DFT results

PBE run on wurtzite boron arsenide (remark: without LO-TO splitting) finished: highest Γ-point phonon frequency = 685 cm^-1 [observed: BAs (zinc blende, F-43m): highest zone-centre phonon = 698 cm⁻¹ (single crystal, 294 K, Raman spectroscopy)]
r2SCAN run on Ca3BN2Br3 (R32), +2% biaxial strain in the (0001) plane finished: electron effective mass = 0.40 m₀
LDA run on cubic sodium tantalum oxide (Pm-3m, cubic), biaxial ε∥ = +2%, (001) plane (remark: doubtful) finished: orientationally averaged effective hole mass (harmonic average) = 1.645 m₀
PBE run on HfSiN2O (P21, monoclinic) finished: incompressibility = 94 GPa
LDA run on Fe4C (Pm-3m, cubic), FM ordering finished: heat of formation = 0.07 eV per atom
PBEsol run on Ga2AlSbAs2 (Cm, monoclinic), biaxial ε∥ = -1%, (001) plane finished: calculated minimum direct energy gap = 0.584 eV
MS2 run on In2Ga2N3Sb (Pm, monoclinic) finished: calculated band gap = 0.00 eV
PET-OMat-S (machine-learned potential) run on TiNbSi4 (Pmma), -4.5% biaxial strain in the (001) plane finished: V/N = 14.1 Å3/atom
PBEsol run on TaWMoRu (F-43m, cubic), biaxial ε∥ = +3%, (001) plane finished: V/N = 16.0 Å3/atom
WC run on Mo2SSe2Te (P3m1, trigonal), biaxial ε∥ = +1%, (0001) plane finished: calculated band gap = 0.38 eV
r2SCAN run on K2ClBr (R-3m, rhombohedral) finished: energy relative to the C2/m ordering = -1.609 meV per atom
PBE run on La2TiInO6 (R-3, rhombohedral) (remark: doubtful: it includes the strain energy of another functional's geometry) finished: heat of formation = -2.73 eV per atom
PBEsol run on Mg2Zn3S4Se (R3m), +1.5% uniaxial strain along [11-20] finished: electron effective mass = 0.17 m₀
PBE run on Ti2TaNi2Al11 (P4mm, tetragonal) finished: V/N = 15.1 Å3/atom
LDA run on In5Sc3N8 (P222, orthorhombic) (remark: doubtful: it includes the strain energy of another functional's geometry) finished: heat of formation = -1.01 eV per atom
RPBE run on BaSrHf2O6 (Amm2, orthorhombic) (remark: doubtful) finished: V/N = 14.9 Å3/atom